First-principles data

r2SCAN run on rhombohedral Ca3Ag8In intermetallic (R3m) finished: interband ε2 (0.5 eV) = 125, interband ε2 (0.75 eV) = 73, interband ε2 (1 eV) = 39, interband ε2 (1.25 eV) = 24, interband ε2 (1.5 eV) = 17, interband ε2 (2 eV) = 9.3
r2SCAN run on Sc3Zr3MnTe2 (P-62m) finished: magnetisation = 0.18 T, spin polarisation at Fermi level = 6 %
r2SCAN+rVV10 run on orthorhombic lead cadmium chloride Pb2CdCl6 (Pnnm) finished: volume = 30.1 Å³ per atom
r2SCAN run on orthorhombic MnCoGe finished: site moments (Mn) = 3.53 μB, site moments (Co) = 0.73 μB, site moments (Ge) = -0.09 μB; vs experiment: ordered moment = 3.54 μB (for Mn, 1.2 K, neutron powder diffraction), ordered moment = 0.63 μB (for Co, 1.2 K, neutron powder diffraction)
r2SCAN run on orthorhombic Sc2AgZn3 intermetallic (Fmmm) finished: states at the Fermi level per eV per atom of its element (Sc 3d) = 0.96, states at the Fermi level per eV per atom of its element (Ag 4d) = 0.052, states at the Fermi level per eV per atom of its element (Zn 3d) = 0.011
r2SCAN run on orthorhombic Ta2AuAl intermetallic (Pmmm) finished: mean Bader basin volume (Ta) = 17.1 Å³, mean Bader basin volume (Au) = 22.2 Å³, mean Bader basin volume (Al) = 11.1 Å³
r2SCAN+U run on NaRuMo2O8 (C2/m) finished: other spins edge below the valence band top = 0.36 eV, other spins edge above the conduction band bottom = 0.82 eV
r2SCAN run on cubic MgZrPtAu intermetallic (F-43m) finished: absorption of a small sphere in water (400 to 700 nm) = 24 μm²/μm³, absorption of a small sphere in water (700 to 1350 nm) = 6.9 μm²/μm³
r2SCAN run on cubic titanium tin oxide Ti3SnO (Pm-3m) finished: interband ε2 (3 eV) = 14, interband ε2 (5 eV) = 8.1
r2SCAN shifted to the HSE06 gap run on monoclinic Nd(SO4)Cl (P21/c) finished: refractive index at 589 nm (at 13° from a) = 1.79, refractive index at 589 nm (at 37° from c) = 1.79, refractive index at 589 nm (along b) = 1.82
r2SCAN+U+rVV10 run on monoclinic lithium manganese uranium chloride Li2MnUCl8 (P2/m) finished: magnetic moment = 0.00 μB per atom
r2SCAN run on tetragonal EuCd11 intermetallic (I41/amd) finished: magnetic moment = 0.59 μB per atom
HSE06 run on Na2UO4 (Pbam) finished: calculated band gap = 3.84 eV
r2SCAN run on tetragonal SrAu4Sn6 intermetallic (I-42m) finished: absorption of a small sphere in water (400 to 700 nm) = 13 μm²/μm³, absorption of a small sphere in water (700 to 1350 nm) = 3.3 μm²/μm³
r2SCAN shifted to the HSE06 gap run on rhombohedral lithium americium oxide Li8AmO6 (R-3) finished: calculated onset above band gap = 0.12 eV, onset of direct absorption at 10 per μm = 4.77 eV, direct absorption at 589 nm = 0.00 per μm, efficiency of an ideal solar cell 0.5 μm thick by direct absorption = 5.8 %
r2SCAN run on orthorhombic strontium vanadium nitride Sr5VN5 (Pbcm) finished: nearest neighbours (V–N) = 1.81 Å, nearest neighbours (Sr–N) = 2.49 Å
r2SCAN+rVV10 shifted to the HSE06 gap run on rhombohedral Fr2HBr (R-3m) finished: onset of direct absorption at 1 per μm = 3.92 eV, calculated onset above band gap = 0.26 eV, onset of direct absorption at 10 per μm = 4.38 eV, direct absorption at 589 nm = 0.00 per μm, efficiency of an ideal solar cell 0.5 μm thick by direct absorption = 0.1 %
r2SCAN+rVV10 run on triclinic C26H16N8O4 (P-1) finished: nearest neighbours (H–O) = 0.99 Å, nearest neighbours (H–N) = 1.00 Å, nearest neighbours (C–H) = 1.08 Å, nearest neighbours (C–N) = 1.29 Å, nearest neighbours (C–O) = 1.35 Å, nearest neighbours (C–C) = 1.38 Å
HSE06 run on monoclinic rubidium thallium lead chloride Rb2Tl2PbCl6 (C2/m) finished: calculated band gap = 4.17 eV
r2SCAN run on rhombohedral Rb2GaTe3O12 (R-3m) finished: calculated band gap with spin-orbit coupling = 0.00 eV
r2SCAN run on monoclinic Sc6AuZn3 intermetallic (P21/m) finished: volume = 20.1 Å³ per atom
r2SCAN run on tetragonal titanium platinum antimonide TiPt5Sb (P4/mmm) finished: mean Bader basin volume (Ti) = 8.8 Å³, mean Bader basin volume (Pt) = 18.5 Å³, mean Bader basin volume (Sb) = 17.7 Å³
r2SCAN run on ScHf2Co2 (P4/mbm) finished: quadrupole coupling size (Hf) = 1291 MHz, highest NQR line (Hf) = 269 MHz, field gradient Vzz (Co) = 5.05 ×10²¹ V/m², field gradient's asymmetry (Co) = 0.11, quadrupole coupling size (Co) = 51.3 MHz, highest NQR line (Co) = 11.0 MHz
r2SCAN+rVV10 run on rhombohedral lithium thallium oxide LiTlO (R-3m) finished: hole mass (in the ab plane) = 1.4 m_e, hole mass (along c) = 0.88 m_e
r2SCAN+rVV10 run on YBi5 (Cmmm) finished: nearest neighbours (Bi–Bi) = 3.30 Å, nearest neighbours (Y–Bi) = 3.30 Å
r2SCAN+rVV10 run on Y6AuTe2 (Pnma) finished: electrons per atom (filled shells, Y 4d) = 2.1, band centre from the Fermi level (filled shells, Y 4d) = -1.74 eV, electrons per atom (filled shells, Au 5d) = 9.5, band centre from the Fermi level (filled shells, Au 5d) = -5.16 eV, electrons per atom (filled shells, Te 5s) = 1.6, band centre from the Fermi level (filled shells, Te 5s) = -12.53 eV
HSE06 run on monoclinic Sr2ZnSbAs (P21/m) finished: calculated least direct gap = 1.12 eV, calculated band gap with spin-orbit coupling = 0.87 eV, calculated least direct gap with spin-orbit coupling = 1.07 eV
r2SCAN+rVV10 run on monoclinic RbAgZrTe2S (P21/m) finished: formation energy = -1.15 eV per atom
r2SCAN run on BaRh2SnP (I4mm) finished: formation energy = -0.92 eV per atom
r2SCAN run on rhombohedral protactinium tantalum manganese hydride PaTaMn2H6 (R-3m) finished: nearest neighbours (Mn–H) = 1.62 Å, nearest neighbours (Ta–H) = 2.01 Å, nearest neighbours (Pa–H) = 2.37 Å
r2SCAN run on cubic Ca7Mg intermetallic (Fm-3m) finished: absorption of a small sphere in water (400 to 700 nm) = 77 μm²/μm³, absorption of a small sphere in water (700 to 1350 nm) = 5.2 μm²/μm³
r2SCAN+U run on trigonal sodium thallium uranium chloride NaTlUCl6 (P-31c) finished: field gradient Vzz (Na) = 0.084 ×10²¹ V/m², field gradient's asymmetry (Na) = 0.00, quadrupole coupling size (Na) = 0.211 MHz, highest NQR line (Na) = 0.106 MHz, field gradient Vzz (Tl) = -0.74 ×10²¹ V/m², field gradient's asymmetry (Tl) = 0.00